First-principles data

3R-molybdenum diselenide, two-dimensional crystal, layer number N = 1
functional: PET-MAD-S 1.6+D3(BJ) (machine-learned potential)
cleaving energy: 0.44 J/m²

ordered Sb2Se1.5Te1.5 [P2/m, monoclinic]
functional: PBE+D3(BJ)
GH: 24.89 GPa
VRH-averaged elastic modulus E: 61.57 GPa
polycrystalline Poisson's ratio ν (Hill average): 0.237
longitudinal sound velocity vl (polycrystalline): 3.367 km s⁻¹
transverse elastic wave velocity in the polycrystal: 1.977 km s⁻¹
Debye temperature from elastic constants: 212.7 K

InAl6, (100) film, about 14 Å thick ({221} on the underlying cubic axes)
functional: DFT (PBEsol)
mean density of states in a window of roughly ±0.2 eV centred on EF: 0.428 states/eV per atom

FeAgAs(001) surface [P4/nmm, tetragonal], 6.1 Å thick film
functional: DFT (PBE)
remark: doubtful
electron work function: 3.52 eV

ordered Zr0.5Ti0.5N(110) surface [P4/mmm, tetragonal], 6.6 Å thick film
functional: DFT (PBEsol)
mean density of states in a window of roughly ±0.2 eV centred on EF: 0.425 states/eV per atom

bcc indium(110) surface, 10.8 Å thick film
functional: DFT (PBE)
mean nearest-neighbour distance: 3.230 Å
slab thickness d between the centres of the outermost atoms: 7.884 Å
min. internuclear distance: 3.197 Å

BiSbSeTe2, sheet
functional: SCAN
formation energy per atom: -0.17 eV/atom

MgO (magnesium oxide), (001)-oriented film, ~8 Å thick
functional: DFT (r2SCAN)
calculated VBM–CBM gap: 4.26 eV

ordered Mg0.2Cd0.6Hg0.2Te [Imm2, orthorhombic], neutral Te_Cd (site 2 of 3), 30-atom supercell, referenced to the pure elements
functional: r2SCAN+D3(BJ)-ATM
remark: doubtful: it includes the strain energy of another functional's geometry
ΔEf: 2.27 eV

HfMgSi2O7 [C2, monoclinic]
functional: hybrid DFT (HSE06)
calculated maximum gap around the Fermi energy: 6.585 eV
calculated energy separation between the highest filled and lowest empty states: 6.585 eV

CuSbS2 [Pnma]
functional: PET-OMat-S (machine-learned potential)
cell volume per atom: 21.2 Å³ per atom
measured: volume 20.70 Å³/atom (diffraction)

Sn3Y [Pm-3m, cubic]
functional: DFT-LDA
cell parameter a: 4.600 Å
density: 7.594 g/cc
mean nearest-neighbour distance: 3.252 Å
min. internuclear distance: 3.252 Å
measured: a = 4.667 Å (experimental value quoted from Kawashima et al.)

ordered Ga0.6Al0.4Sb, (11-20)-oriented film, slab thickness ca. 9 Å, Miller indices {110} in the underlying cubic lattice, Bi substitution at the outermost Sb positions
functional: HSE06@PBE
calculated Eg^dir: 1.284 eV

GaAl2In9Te3Se9 [P31m, trigonal]
functional: PET-OMAD-S+D3(BJ) (machine-learned potential)
formation energy per atom: -0.38 eV/atom

Sn8AuPd, (010)-oriented film, ~12 Å thick, indexed on the ordered crystal's axes
functional: rev-vdW-DF2
electron work function: 4.16 eV

ordered Cd0.5Hg0.5Se0.5Te0.5 [Pmm2, orthorhombic]
functional: DFT (r2SCAN)
cell parameter a: 4.515 Å
b: 4.518 Å
c-axis length: 6.330 Å

skippenite (Bi2Se2Te) [R-3m], sheet, 1 layer
functional: r2SCAN+D4
ionization energy: 6.16 eV

L12-ordered Au3Cu(111) surface, 9.2 Å thick film
functional: PBE+D3
remark: doubtful
mean density of states in a window of roughly ±0.2 eV centred on EF: 0.294 states/eV per atom

γ-gallium selenide [R3m, rhombohedral], two-dimensional crystal, layer number N = 1
functional: r2SCAN+D4
formation energy per atom: -0.64 eV/atom

GaInO3(11-20) surface [R3c, rhombohedral], 10.5 Å thick film
functional: HSE06@PBE
calculated Eg^dir: 2.993 eV
measured: bulk GaInO3 (β-Ga2O3 type, C2/m): band gap 3.3 eV (approximate)

alpha-germanium telluride(11-20) surface [R3m, rhombohedral], 10.4 Å thick film
functional: HSE06@PBE
calculated VBM–CBM gap: 0.80 eV
measured: bulk GeTe (distorted rock salt, R3m): band gap 0.6 eV

InAl2P3 [P3m1], neutral P vacancy (next to 1 Al and 3 In), under -2.4% of biaxial strain in the (0001) plane ({111} on the underlying cubic axes), 24-atom cell, from the pure elements
functional: DFT (PBEsol)
ΔEf: 1.78 eV

ZrGeO4 (zirconium germanate) [I4_1/a, tetragonal]
functional: rigid-ion Morse (force field)
cell volume per atom: 10.5 Å³ per atom
measured: volume 10.41 Å³/atom (diffraction)

Co3Rh2Ru [P3m1, trigonal]
functional: DFT (PBEsol)
mean density of states in a window of roughly ±0.4 eV centred on EF: 1.196 states/eV per atom
spin polarization ratio near the Fermi energy: -15.14 %
maximum spin magnetic moment on a single atom: 1.821 Bohr magnetons

ordered Zn0.5Hg0.5S0.5Te0.5 [R3m, rhombohedral], Sb_Te, site fraction 1/7
functional: mBJ
calculated maximum gap around the Fermi energy: 0.462 eV
calculated energy separation between the highest filled and lowest empty states: 0.000 eV

B2 FeCo(110) surface [Pm-3m, cubic], 12.1 Å thick film
functional: WC
mean density of states in a window of roughly ±0.2 eV centred on EF: 0.631 states/eV per atom
spin polarization ratio near the Fermi energy: -47.73 %
maximum spin magnetic moment on a single atom: 2.905 Bohr magnetons

NbSiC2 [P63mc], P substituting for C (next to 1 Nb and 3 Si), 1 in 16
functional: DFT (r2SCAN)
cell parameter a: 3.227 Å
c-axis length: 11.23 Å
average distance from the impurity site to the 4 nearest atoms: 2.271 Å
relative change in volume per atom: 2.941 %

Mn2SiGe [P21], (100) surface, 13.8 Å film
functional: CHGNet 0.3.0 (machine-learned potential)
surface energy per unit area: 0.82 J/m²

1T-titanium diselenide, two-dimensional crystal, 2 monolayers
functional: optB88-vdW
mean density of states in a window of roughly ±0.2 eV centred on EF: 0.294 states/eV per atom

chalcopyrite copper indium sulfide(110) surface [I-42d, tetragonal], 9.9 Å thick film
functional: PBE+D3
E_vac − E_CBM: 4.48 eV
measured: CuInS2 (chalcopyrite, I-42d): electron affinity 4.04 eV

Ge5Si9 [R3m, rhombohedral], Sn_Ge (site 4 of 5), site fraction 1/15
functional: HSE06@PBE
remark: doubtful
calculated maximum gap around the Fermi energy: 0.771 eV

ordered Sn0.5Ge0.5Se, two-dimensional crystal
functional: HSEsol
remark: doubtful
ionization energy: 5.16 eV